First-principles data

| crystal | space group | system | expt. | method | remark | result |
|---|---|---|---|---|---|---|
| MnGaSr<sub>2</sub>O<sub>5</sub>F | Pmmm, No. 47 | - | - | PBE | not the ground state | largest single-site spin moment (m<sub>max</sub>) 2.575 μB |
| PdNi<sub>2</sub>Co<sub>3</sub> | P-3m1, No. 164 | - | - | rev-vdW-DF2 | - | volume per atom 11 A^3/atom |
| CrW<sub>3</sub>B<sub>8</sub> | P3m1, No. 156 | - | - | PBE | - | mean density of states in a window of roughly ±0.4 eV centred on E<sub>F</sub> 0.337 states/eV per atom |
| LuNi2 Laves phase | Fd-3m | - | volume = 14.81 Å³/atom (diffraction) | PBE | - | volume per atom 15 A^3/atom |
| GaInPAs | P3m1, No. 156 | - | - | PBEsol | - | formation enthalpy -0.3 eV atom⁻¹ |
| Cu<sub>7</sub>Ag<sub>2</sub>NiPd<sub>2</sub> | Pmm2, No. 25 | - | - | LDA | - | formation enthalpy 0.0 eV atom⁻¹ |
| IrCu6Al | R-3m | -3% biaxial strain in the (0001) plane | - | PBE | - | mean density of states in a window of roughly ±0.2 eV centred on E<sub>F</sub> 0.496 states/eV per atom |
| SnGe<sub>2</sub>SiS<sub>5</sub> | Cm, No. 8 | - | - | PET-OMat-S (machine-learned potential) | - | minimum optical phonon frequency ω<sub>min</sub> at the Γ point (imaginary modes negative) -280.4 cm^-1 |
| Cd<sub>3</sub>TeS<sub>2</sub> | Cmc2<sub>1</sub>, No. 36 | +3.6% uniaxial strain along [100], other dimensions held | - | r²SCAN | - | ⟨d<sub>NN</sub>⟩ 2.631 angstrom; shortest center-to-vertex distance in the Te coordination polyhedron 2.852 angstrom; longest Te bond length in the first coordination shell 2.867 angstrom |
| BaPbN2C2S2Cl2 | Pm | -1.6% uniaxial strain along [010] | - | WC | - | volume per atom 21 A^3/atom |
| Ti<sub>2</sub>BiNaO<sub>6</sub> | P4mm, No. 99 | +1.5% biaxial strain in the (001) plane | - | LDA | without LO-TO splitting | highest phonon wavenumber at q = 0 (without LO–TO splitting) 785 cm^-1 |
| Co<sub>6</sub>VTa | P-6m2, No. 187 | - | - | PBEsol | - | volume per atom 11 A^3/atom |
| ZrNbGe<sub>2</sub>Si<sub>8</sub> | Amm2, No. 38 | - | - | r²SCAN | - | density 4.403 g/cm³; ⟨d<sub>NN</sub>⟩ 2.505 angstrom; unit-cell edge length a 7.229 angstrom; unit-cell edge length b 3.548 angstrom; unit cell dimension c 16.29 angstrom; avg. NN distance at the Ge site (10 neighbors) 2.985 angstrom |
| ZrSiC2 | P63mc | - | - | GLLB-SC | - | average electron effective mass 0.32 m_e |
| MgHgSeTe | P4/mmm, No. 123 | - | - | PBEsol | - | density 7.328 g/cm³; ⟨d<sub>NN</sub>⟩ 2.873 angstrom; unit-cell edge length a 4.064 angstrom; unit cell dimension c 5.921 angstrom; average Mg-site bond length (first coordination sphere) 2.873 angstrom |
| Ga<sub>4</sub>N<sub>3</sub>P | P3m1, No. 156 | - | - | LAK | - | mean density of states in a window of roughly ±0.2 eV centred on E<sub>F</sub> 0.046 states/eV per atom |
| Al<sub>2</sub>GaInP<sub>4</sub> | P3m1, No. 156 | - | - | LDA | - | volume per atom 21 A^3/atom |
| W3VSe2Te6 | Pm | - | - | rev-vdW-DF2 | - | volume per atom 25 A^3/atom |
| SnGeO<sub>4</sub> | Pmn2<sub>1</sub>, No. 31 | +2% uniaxial strain along [100] | - | mBJ | - | calculated lowest direct band-gap energy E<sub>dir</sub> 2.607 eV |
| Hf2WTiO8 | Pm | - | - | revPBE | - | mean density of states in a window of roughly ±0.4 eV centred on E<sub>F</sub> 0.337 states/eV per atom; spin polarization near the Fermi level 39.65 %; largest single-site spin moment (m<sub>max</sub>) 0.434 μB |
| W2Co | Fmmm | - | - | optB86b-vdW | - | mean density of states in a window of roughly ±0.2 eV centred on E<sub>F</sub> 0.568 states/eV per atom; mean carrier speed at the Fermi energy 4.662 10⁵ m/s |
| AgHgN | P-6m2 | - | - | PBEsol | - | density 9.690 g/cm³; ⟨d<sub>NN</sub>⟩ 2.143 angstrom; unit-cell edge length a 3.911 angstrom; unit cell dimension c 4.173 angstrom; avg. NN distance at the Hg site (3 neighbors) 2.258 angstrom |
| SbTe | P6<sub>3</sub>/mmc, No. 194 | started as NiAs type | - | PBEsol | - | density 7.035 g/cm³; ⟨d<sub>NN</sub>⟩ 3.134 angstrom; unit-cell edge length a 4.013 angstrom; unit cell dimension c 8.442 angstrom; shortest interatomic distance involving Sb 3.134 angstrom |
| M-YTaO4 | C2/c | - | band gap = 5.0 eV (transmittance) | PBE0@PBE | - | calculated bandgap 6.6 eV |